Computed values

[DFT-PBEsol] LiYTi2O6 [R3, rhombohedral] (remark: doubtful): electron band mass = 2.55 m0
[PET-OMat-S+D3(BJ) (machine-learned potential)] C51H33Cl3O4S4 [P1, triclinic]: mean atomic volume = 10.8 Å^3/atom; vs lab value: volume 11.00 Å³/atom (150 K, diffraction)
[DFT-r2SCAN] Pb2Mg6Se4Te3S [Fmm2, orthorhombic]: electron band mass = 0.39 m0
[DFT-r2SCAN] B3 beryllium telluride, under +4.5% shear between [110] and [001]: strain energy = 7.484 meV/atom, shearing stress (τ) = 2.354 GPa
[PBEsol+DMFT] Ti6GaN [R-3, rhombohedral]: calculated Eg = 0.00 eV
[DFT-HSE06] Mo2TiVO8 [Cmmm, orthorhombic] (remark: not the ground state): calculated Eg = 0.00 eV
[DFT-PBEsol] Ag3TaSSe3 [R3m, rhombohedral]: electron band mass = 0.45 m0
[DFT-r2SCAN] Pu2SOF2 [P-4m2, tetragonal], P-4m2 chemical order, 100% hetero-pairs: mean atomic volume = 17.6 Å^3/atom